DFT results

Within GW (G0W0 from LDA), ordered TlBr0.5Cl0.5 in P4/mmm is found to have a calculated E_gap of 2.85 eV.
CuAlS2 in P63/mmc (lattice parameters set to CuGaS2 values) was studied in DFT-PBEsol, where its lowest optical-branch frequency at the BZ center (negative for an imaginary mode) equals 31.44 cm^-1, its mean electronic dielectric constant ε∞ equals 6.916 and its directionally averaged long-wavelength refractive index equals 2.630. Experimentally, unstrained CuAlS2 (chalcopyrite, I-42d) has a refractive index of 2.4.
Within MACE-MPA-0 (machine-learned potential), ZrCo6Ge6 in P6/mmm is found to have an atomic volume of 13.4 Å^3/atom. In experiments on it, the volume is 13.32 Å³/atom (diffraction).
Within DFT-PBE, Ho4Ni3Ge12 in Pmm2 is found to have an atomic volume of 18.6 Å^3/atom.
Within DFT-PBEsol, ordered In0.5Sc0.5N in P3m1 is found to have a lowest optical-branch frequency at the BZ center (negative for an imaginary mode) of 121.2 cm^-1 and a mean electronic dielectric constant ε∞ of 6.921.
Within DFT-PBEsol, PtNiCo2 in P4mm is found to have a lowest optical-branch frequency at the BZ center (negative for an imaginary mode) of 144.7 cm^-1.
Within PW91, NaMnBi in P4/nmm (+1.5% biaxial strain in the (110) plane) is found to have a magnetic moment of 0.00 μ_B/atom.
zinc-blende ZnSe in F-43m was studied in DFT (LDA), where its calculated Eg (direct) equals 1.248 eV. In experiments on ZnSe (F-43m), the band gap is 2.6 eV (cubic).